We ran GW (G0W0@PBE) on LiInO2 (P-6m2) (at 4 GPa, started as P-6m2) and found that its calculated band gap is 1.67 eV. Experimentally, LiInO2 (tetragonal, I41/amd) at ambient pressure has a band gap of 4.0 eV (powder, UV-vis diffuse reflectance).
When MgZnO2 (Ima2) is calculated with HSE06@PBE, the calculated band gap is 3.58 eV. In the lab, MgZnO2 (alloy, P63mc) shows a band gap of 4.5 eV (film).
When As2Se3 (C2/m) (+1% biaxial strain in the (100) plane) is calculated with HSE06@PBE, the calculated band gap is 0.96 eV. As measured, unstrained As2Se3 (amorphous) has an optical gap of 1.76 eV (Tauc plot).
When CoPt2Si6 (I4/mmm) (+6.75% shear strain between [100] and [001]) is calculated with PBEsol, the calculated band gap is 0.00 eV.
When Ag4AsF (R-3m) is calculated with PBE, the calculated band gap is 0.00 eV.
When CaCdCo4O8 (F-43m) (-2% biaxial strain in the (001) plane) is calculated with PW91, the calculated band gap is 0.65 eV.
When rhombohedral GaF3 is calculated with HSE06, the calculated band gap is 7.07 eV. Experimentally, it has a band gap of 9.6 eV (rhombohedral).
When α-quartz GeO2 is calculated with LAK, the calculated band gap is 4.15 eV. In the lab, it shows a band gap of 6.6 eV (hexagonal, quartz type).
When a sheet of SnPtTe4 is calculated with PBE, the calculated band gap is 0.00 eV.
When a sheet of W3S4Se2 is calculated with HSE06@PBE, the calculated band gap is 2.39 eV.
When Mg4SeTe3 (Cm) is calculated with B3LYP, the calculated band gap is 3.28 eV.
We ran HSE06@PBE on WTeMo2O12 (Cm) (-0.5% biaxial strain in the (001) plane) and found that its calculated band gap is 2.46 eV.
When a sheet of Hf2Pt2Se3S5 (+3% biaxial strain in its plane) is calculated with PBE, the calculated band gap is 1.21 eV.
When CdSiN2 (R3m) is calculated with PBE0, the calculated band gap is 1.12 eV.
We ran PBE0 on GaAs and found that its calculated band gap is 1.94 eV. Measurements on it find a band gap of 1.43 eV (zincblende).
When Sr2SnTiO6 (I4/m) (-1.5% biaxial strain in the (100) plane, other dimensions held) is calculated with LDA, the calculated band gap is 3.24 eV.
We ran LDA on SnO2 (P3_221) and found that its calculated band gap is 1.18 eV. As measured, SnO2 (rutile, P42/mnm) has a band gap of 3.8 eV (powder, UV-vis-NIR diffuse reflectance).
We ran LDA on W2S3Se (P3m1) (-1.2% biaxial strain in the (0001) plane) and found that its calculated band gap is 0.77 eV.
We ran GW (G0W0@PBE) on MgZn3S2Se2 (P3m1) and found that its calculated band gap is 2.91 eV.
We ran PBE on Tl3SbTe3 (R3m) (+6.75% shear strain between [0001] and [11-20]) and found that its calculated band gap is 0.17 eV.
We ran SCAN on MgCd3SSe3 (R3m) (+5.4% shear strain between [1-100] and [11-20]) and found that its calculated band gap is 1.20 eV.
We ran HSEsol on TiPb2S4Se2 (P-3m1) (on the lattice of TiSn2S4Se2) and found that its calculated band gap is 0.00 eV.
When MgZn3Te4 (I-42m) (+0.8% uniaxial strain along [110]) is calculated with HSE06@PBE, the calculated band gap is 2.29 eV. In the lab, unstrained MgZn3Te4 (alloy, F-43m) shows a band gap of 2.4 eV (UV-vis-NIR transmittance).
When NiFe (P4/nmm) is calculated with PBE, the calculated band gap is 0.00 eV.
When In8P7Sb (Cm) is calculated with HSE03, the calculated band gap is 0.27 eV.
When defect chalcopyrite HgGa2S4 (I-4) is calculated with PBEsol, the calculated band gap is 1.61 eV. In experiments on HgGa2S4 (I-4), the band gap is 2.84 eV.
When KNaZn2F6 (Fm-3m) (-3% uniaxial strain along [001]) is calculated with PW91, the calculated band gap is 3.81 eV.
When ZrO2 (P4_2/nmc) (+3% uniaxial strain along [110], other dimensions held) is calculated with PBE0@PBE, the calculated band gap is 6.49 eV. In the lab, unstrained ZrO2 (tetragonal, P42/nmc) shows a band gap of 5.8 eV.
We ran HSE06@PBE on 2H-SiC (P63mc) and found that its calculated band gap is 3.20 eV. Measurements on SiC (P63mc) find a band gap of 3.3 eV (2H, indirect).
When Sc2BiAlO6 (R3) is calculated with RPBE, the calculated band gap is 2.88 eV.
We ran vdW-DF-C09 on Li3Bi (P63/mmc) (+1.6% uniaxial strain along [11-20]) and found that its calculated band gap is 0.42 eV. Experimentally, unstrained Li3Bi (Fm-3m) has a band gap of 0.7 eV (thermal gap).
When Ag2O3 (Fdd2) is calculated with HSE06@PBE, the calculated band gap is 1.68 eV.